DFT results

fluorite CdF2 / r²SCAN / V/N: 13 Å3/atom [measured: volume 13.03 Å³/atom (diffraction)]
Mg2In (P-62m), (10-10) surface / learned potential, on a structure that it relaxed and DFT didn't / E_ads(H) (MLIP relaxation and energy): -0.25 eV / energy of adsorption of CH3 from a machine-learning force field (MLFF) at the MLFF-relaxed geometry: 0.61 eV / adsorption energy difference E_ads(H) − E_ads(CH3) from MLIP relaxations: -0.87 eV